Simulation summary

A neutral oxygen interstitial in B6PN5 (space group No. 157) (36-atom cell, μ_i = μ_i(pure element)) was studied in r²SCAN+rVV10, where its formation energy equals 3.50 eV. A neutral hydrogen interstitial in Y2Ru3Ni (space group No. 166) (24-atom supercell) was studied in PBEsol, where its largest host-atom relaxation distance equals 0.109 Å. A neutral O interstitial in NaV3O8 (space group P21/m) (48-atom cell) was studied in PBEsol, where its largest host-atom relaxation distance equals 0.715 Å. Ga4PN3 (space group P-43m) was studied in CHGNet 0.3.0 (machine-learned potential), where its energy relative to the composition-weighted average of GaP and GaN in their F-43m forms equals 252.3 meV per atom. Within WC, a neutral Li interstitial in Li (space group Im-3m) (54-atom cell, from the pure elements) is found to have a formation energy of 0.63 eV. Within PBEsol, the (010) surface of Pt2AgCu3 (space group Amm2) (7.4 Å film) is found to have a surface formation energy of 1.76 J m-2. Within PET-OMAD-S (machine-learned potential), BaCd2Sb2 (space group No. 164) is found to have a V/N of 31.4 Å³/atom. Within r²SCAN, a sheet of InGa3Te2SeS is found to have a formation enthalpy of -0.53 eV per atom. A 2D sheet of rhombohedral bismuth iodide (layer count 1) was studied in PBE+D3(BJ), where its electron affinity (EA) equals 3.89 eV. The (11-20) surface of CaCd2P2 (space group P-3m1) (4.3 Å film) was studied in PBE0@PBE, where its theoretical minimum direct band gap equals 2.433 eV. Experiment gives bulk CaCd2P2 (P-3m1) a band gap of 1.58 eV (powder, photoluminescence). A neutral Nb vacancy in C15 NbCr2 (space group Fd-3m) (24-atom cell, Cr-rich) was studied in r²SCAN (remark: doubtful: it includes the strain energy of another functional's geometry), where its formation energy equals 4.57 eV. The (110) face of ScGaAl2P4 (space group No. 123) (5.2 Å slab) was studied in r²SCAN, where its ⟨d_NN⟩ equals 2.450 Å, its film thickness (nucleus to nucleus) equals 2.871 Å and its shortest interatomic contact equals 2.399 Å.